## WMoS2Se2 [P-6m2, No. 187], Sb dopant on a W site, site fraction 1/4
MACE-MPA-0+D3(BJ) (machine-learned potential) results
substitutional energy: 4.16 eV

## wurtzite LiBr, (10-10)-oriented surface, 14.3 Å thick film
PBE results
remark: doubtful: it includes the strain energy of another functional's geometry
surface energy σ: 0.16 J/m²

## CrSb, film with its surfaces parallel to the (10-10) planes, ca. 10 Å thick, outermost antimony exchanged for arsenic
PBE results
density of states within about 0.2 eV of the Fermi energy: 0.544 states/eV per atom
spin polarization near the Fermi level: 52.37 %
highest spin magnetic moment among all atomic sites: 3.128 μB

## BeBr2 [Ibam, No. 72]
r2SCAN+D3(BJ) results
theoretical bandgap energy: 5.94 eV

## Ga8TeSSe6 [Cm, No. 8]
PBE+D3(BJ) results
hole effective mass (harmonic mean over directions): 0.211 m_0
ΔE_mix vs. Cm Ga4TeSe3 and Cm Ga4SSe3: 3.532 meV/atom

## WMoSe4 [P-6m2, No. 187]
rev-vdW-DF2 results
theoretical largest energy gap near the Fermi level: 0.860 eV
theoretical gap between the highest occupied and lowest unoccupied levels: 0.860 eV
measured: Mo0.5W0.5Se2 (monolayer, P63/mmc): optical gap 1.57 eV (monolayer, 300 K, photoluminescence)

## In3Ga2AlSb6 [P1, No. 1]
PBEsol+D3(BJ) results
theoretical gap between the highest occupied and lowest unoccupied levels: 0.020 eV

## HgZn3S4 [Cm, No. 8], (010)-oriented surface, 5.8 Å thick film
LAK results
theoretical minimum direct band gap: 2.695 eV

## C49 HfSi2 [Cmcm], (110) surface, 14.3 Å film
PET-OMAD-S (machine-learned potential) results
surface energy σ: 1.98 J/m²

## In3GaSb2P2 [Amm2]
PBE+D3(BJ) results
V/N: 28.8 Å³ per atom

## wurtzite ZnS, (10-10)-oriented surface, 10.0 Å thick film
PBE results
electron affinity: 3.78 eV
measured: ZnS (phase not stated): electron affinity 3.9 eV (300 K)

## MoRuN2 [P63/mmc], (11-20) surface, 7.2 Å film
PBE results
E_vac − EF: 4.60 eV

## GeSi2N4 [Pm, No. 6], C dopant on a N site (site 4 of 8), site fraction 1/16
PBEsol results
length of lattice vector a: 7.781 angstrom
unit-cell edge length b: 2.986 angstrom
unit-cell parameter c: 7.810 angstrom
average of the 3 shortest interatomic distances from the doping site: 1.824 angstrom
change in average atomic volume: 1.267 %

## PdPtS2 [Pmm2, No. 25], Cu dopant on a Pt site (site 2 of 2), site fraction 1/8
PBE results
remark: doubtful: it includes the strain energy of another functional's geometry
substitutional energy: 0.62 eV

## IrRh4Al5 [P4/m, No. 83], neutral Ir antisite on the Rh site, 30-atom host supercell
PBEsol results
remark: doubtful
density of states within about 0.4 eV of the Fermi energy: 0.275 states/eV per atom

## Cd2SeTe [P3m1, No. 156], (11-20)-oriented surface, 6.8 Å thick film
HSE06@PBE results
E_vac − E_VBM: 6.10 eV

## GaBi2SbTe6, nanosheet
PBE0@PBE results
theoretical bandgap energy: 1.19 eV

## Pt2Al3 [P-3m1, No. 164], (0001)-oriented surface, 15.7 Å thick film
PBEsol results
E_vac − EF: 4.27 eV

## HfZrN2 [P-6m2, No. 187], (11-20)-oriented surface, 7.9 Å thick film
PBEsol results
surface energy σ: 2.85 J/m²

## PbO [P4/nmm, No. 129], nanosheet, 4 ML
HSE06@PBE results
E_vac − E_VBM: 4.85 eV

## SnP2S6 [R3], sheet, 2 layers
optB88-vdW results
E_vac − E_VBM: 6.16 eV

## CsNa2BO3 [Pmmn, No. 59], (100)-oriented surface, 14.7 Å thick film
HSE06@PBE results
theoretical bandgap energy: 3.69 eV

## Sr2CuO2I2 [I4/mmm, No. 139], nanosheet, 2 ML
PBE+D3(BJ) results
remark: doubtful
density of states within about 0.2 eV of the Fermi energy: 0.141 states/eV per atom

## In2AlSb3 [I-4m2]
r2SCAN results
length of lattice vector a: 4.553 angstrom
unit-cell parameter c: 19.23 angstrom
density: 5.183 g/cm³
avg. NN distance rNN: 2.763 angstrom
separation of the closest pair of atoms: 2.706 angstrom